DFT results

| Crystal | Space group | Case | Functional | Remark | Highest-frequency Γ mode without LO–TO splitting [cm-1] | experimental value |
|---|---|---|---|---|---|---|
| Ga₂MgPdLa | #22 | - | SevenNet-l3i5 (machine-learned potential) | without LO-TO splitting | 240 | - |
| AlGaBeTe₄ | #82 | (001) in-plane biaxial strain of +0.8% | HSE06 | without LO-TO splitting | 452 | - |
| Ni₃Mo | #47 | - | PET-OMat-S (machine-learned potential) | without LO-TO splitting | 262 | - |
| FeMn | #65 | - | r2SCAN | doubtful: it relaxed to a cell whose proportions differ from the given one's by over 8%; without LO-TO splitting | 293 | - |
| AlNiGe | #216 | under uniaxial strain of +2.4% in the [110] direction | rev-vdW-DF2 | without LO-TO splitting | 269 | - |
| AlTiO₃ | #148 | - | r2SCAN | without LO-TO splitting | 735 | - |
| PbSrSO₆ | #149 | lattice parameters set to CaPbSO₆ values | HISS+SOC | without LO-TO splitting | 840 | - |
| Ta2Au | P4/nmm | - | MACE-MPA-0 (machine-learned potential) | without LO-TO splitting | 142 | - |
| CaAgSbO4 | I-4 | - | PBEsol | without LO-TO splitting | 708 | - |
| SnTiHf₂C₄ | #156 | - | r2SCAN | without LO-TO splitting | 745 | - |
| IrRbCs₂Cl₆ | #225 | - | vdW-DF-cx | without LO-TO splitting | 352 | - |
| TaAs₂ | #181 | - | HSE06 | without LO-TO splitting | 219 | TaAs2 (monoclinic, C2/m): highest zone-centre phonon = 286.3 cm⁻¹ (single crystal, 10 K, polarized Raman scattering) |
| InLiNa₂I₄ | #139 | - | PBEsol | without LO-TO splitting | 251 | - |
| davemaoite (CaSiO₃) | #221 | - | LDA | without LO-TO splitting | 762 | - |
| Mo₃VN₄ | #187 | - | PET-OMat-S (machine-learned potential) | without LO-TO splitting | 635 | - |
| 8H-SiC | #186 | - | PBEsol | doubtful: a label or description may not fit the structure that was computed; without LO-TO splitting | 943 | SiC (3-layer polytype, F-43m): highest zone-centre phonon = 795 cm⁻¹ (Raman) |